DFT results

According to r2SCAN+D4, Al4V2O11 (space group P-1) has an atomic volume of 13.7 Å3/atom.

According to r2SCAN+rVV10, Sn8Si4TeSe5S10 (space group P1) has an atomic volume of 26.0 Å3/atom.

According to r2SCAN meta-GGA, BeZrO3 (space group R-3c) has an atomic volume of 10.7 Å3/atom.

According to r2SCAN+rVV10, TlSbSeS (space group P-1) has an atomic volume of 28.2 Å3/atom.

According to r2SCAN meta-GGA, LuScPtB3C3Bi (space group R3) has an atomic volume of 14.7 Å3/atom.

According to HSE06 hybrid DFT, LiBeTaO4 (space group Pnma) has an atomic volume of 9.6 Å3/atom.

At the r2SCAN+U level, TaW5O18(NO2) (space group Cm) shows an atomic volume of 13.5 Å3/atom.

According to r2SCAN meta-GGA, SrNd2B15H2 (space group P4/mmm) has an atomic volume of 10.3 Å3/atom.

At the r2SCAN+rVV10 level, BaGe2PN5 (space group P212121) shows an atomic volume of 13.5 Å3/atom.

At the r2SCAN meta-GGA level, Na6AlAs3 (space group P63/m) shows an atomic volume of 25.3 Å3/atom.

According to r2SCAN+U, LaNiO2(O2) (space group P-1) has an atomic volume of 12.9 Å3/atom.

According to r2SCAN meta-GGA, SrNd3Te4 (space group P63mc) has an atomic volume of 33.4 Å3/atom.

At the r2SCAN meta-GGA level, CdHfS3 (space group R-3) shows an atomic volume of 22.0 Å3/atom.

According to r2SCAN+rVV10, AuAlTe2 (space group Ibam) has an atomic volume of 29.3 Å3/atom.

At the GGA-PBEsol level, Y4CON2 (space group R-3m) shows an atomic volume of 14.7 Å3/atom.

According to r2SCAN meta-GGA, CsAu3In4 (space group P4/mmm) has an atomic volume of 26.6 Å3/atom.

At the r2SCAN meta-GGA level, MgRu2Ir3 (space group P-62m) shows an atomic volume of 14.2 Å3/atom.

At the r2SCAN+U level, tetragonal scheelite BVO shows an atomic volume of 12.7 Å3/atom. When BiVO4 (Pbcn) is measured, the volume is 13.51 Å³/atom (diffraction).

According to r2SCAN meta-GGA, Cu3AsSe3S (space group Cm) has an atomic volume of 20.5 Å3/atom.

At the r2SCAN+rVV10 level, Mg2GeS4 (space group Imma) shows an atomic volume of 20.0 Å3/atom.

According to r2SCAN+rVV10, BiAlSe2 (space group R-3m) has an atomic volume of 24.8 Å3/atom.

According to GGA-PBEsol, Ti7Pd9Sb9 (space group C2) has an atomic volume of 20.6 Å3/atom.

At the GGA-PBEsol level, K2LiVO4 (space group P212121) shows an atomic volume of 15.9 Å3/atom. In the lab, K2LiVO4 (C2/m) shows a volume of 15.24 Å³/atom (diffraction).

According to r2SCAN meta-GGA, DyCo3B2 (space group P6/mmm) has an atomic volume of 10.7 Å3/atom. Measurements on it find a volume of 11.13 Å³/atom (diffraction).

At the r2SCAN+U level, LaMgVO5 (space group P21/c) shows an atomic volume of 14.2 Å3/atom.

At the r2SCANh level, NiMn2GaO6 (space group P1) shows an atomic volume of 9.6 Å3/atom.

According to r2SCAN+rVV10, Ge4Se3S (space group R3m) has an atomic volume of 23.1 Å3/atom.

At the r2SCAN meta-GGA level, Sc3IrSe3 (space group Pm-3m) shows an atomic volume of 22.2 Å3/atom.

According to r2SCAN meta-GGA, AgScSe2 (space group P-3m1) has an atomic volume of 21.8 Å3/atom.

At the r2SCAN+rVV10 level, PdTe2Cl6 (space group P-1) shows an atomic volume of 27.9 Å3/atom.

At the r2SCAN meta-GGA level, Hf4InGaC2 (space group R3m) shows an atomic volume of 16.9 Å3/atom.

At the r2SCAN meta-GGA level, HfTiO4 (hafnium titanate) (space group P21) shows an atomic volume of 10.6 Å3/atom.